DFT results

crystal	symmetry	system	experiment	method	remark	result
α-Zn2V2O7	C2/c	V on Zn's site, in the growth that favours it most	-	r²SCAN with HSE06 band edges	-	defect formation energy E^f for a mid-gap Fermi level -0.45 eV
LaV2Fe9	R-3m	-	-	r²SCAN + spin-orbit coupling	-	MAE/V -0.70 MJ/m³; MAE -0.067 meV per magnetic atom
Fe5Co6Rh	Cmmm	-	-	r²SCAN + spin-orbit coupling	-	MAE/V 0.11 MJ/m³; MAE 0.0086 meV per magnetic atom
OsCl4F2	P-1	189Os Mössbauer spectrum	-	r²SCAN+rVV10	-	Os quadrupole interaction eQV_zz 3.11 mm/s; electric field gradient Vzz at Os 4.37 ×10²¹ V/m²; (Vxx − Vyy)/Vzz at the Os site 0.35
CaLa2Ni3Pt6	R-3m	-	-	r²SCAN	-	electric field gradient Vzz at Pt -26.6 ×10²¹ V/m²; (Vxx − Vyy)/Vzz at the Pt site 0.20
non-crystalline Co–Ta–B–P (59 at.% Co, 8 at.% Ta, 26 at.% B and 7 at.% P)	-	-	-	r²SCAN	a learned potential made the glass; the density missed its lab check	mean coordination by solid-angle shells 11.660; mean bond length by solid-angle shells 2.398 Å
LaIrCuAl5	Imm2	193Ir Mössbauer spectrum	-	r²SCAN	-	quadrupole splitting ΔEQ of Ir -0.36 mm/s; electric field gradient Vzz at Ir -2.25 ×10²¹ V/m²; (Vxx − Vyy)/Vzz at the Ir site 0.43
ZrIBr2	Ama2, No. 40	-	-	r²SCAN+rVV10 shifted to the HSE06 gap	-	direct contribution to the absorption coefficient at 589 nm 19 per μm
Ir4Zn3Ga	I4/mmm, No. 139	193Ir Mössbauer spectrum	-	r²SCAN	-	quadrupole splitting ΔEQ of Ir 0.36 mm/s; electric field gradient Vzz at Ir 2.08 ×10²¹ V/m²; (Vxx − Vyy)/Vzz at the Ir site 0.94
Sc6Ir2O	P2_1/c, No. 14	193Ir Mössbauer spectrum	-	r²SCAN	-	quadrupole splitting ΔEQ of Ir -3.15 mm/s; electric field gradient Vzz at Ir -19.0 ×10²¹ V/m²; (Vxx − Vyy)/Vzz at the Ir site 0.68
Bi2Sn2Te5	P-3m1, No. 164	-	-	HSE06 + spin-orbit coupling	-	undoped thermopower S at 300 K with relaxation time inversely proportional to the DOS -8 μV/K
ordered Cd0.8Zn0.2Te	R3m, No. 160	-	-	r²SCAN + spin-orbit coupling	The undoped crystal's own electrons and holes change the coefficient by 10 μV/K or more up to 10¹⁸ per cm³ at 900 K, and the second set's often at heavier doping and lower temperature too. Those values hang on the gap, and on giving electrons and holes the same relaxation time. r2SCAN usually makes a gap too narrow. HSE06 gives these bands a gap of 1.28 eV	c-axis electrical conductivity per relaxation time σ/τ of the undoped material at 600 K 0.00027 ×10¹⁸ per Ω m s; c-axis electrical conductivity per relaxation time σ/τ of the undoped material at 900 K 0.0097 ×10¹⁸ per Ω m s
Li3TiV2O6	P-1, No. 2	-	-	r²SCAN + spin-orbit coupling	-	MAE/V 0.038 MJ/m³; MAE 0.013 meV per magnetic atom
TaVIr2	P4/mmm	-	-	r²SCAN + spin-orbit coupling	-	MAE/V 0.80 MJ/m³; MAE 0.30 meV per magnetic atom
osmium diantimonide (OsSb2)	Pnnm, No. 58	-	formation enthalpy = -22.2 kJ/mol (powder, high-temperature direct synthesis calorimetry)	optB86b-vdW	-	E_f 0.0 eV per atom
BaAuIn6	P4/mmm, No. 123	197Au Mössbauer spectrum	-	r²SCAN	-	quadrupole splitting ΔEQ of Au 0.47 mm/s; electric field gradient Vzz at Au 4.43 ×10²¹ V/m²; (Vxx − Vyy)/Vzz at the Au site 0.00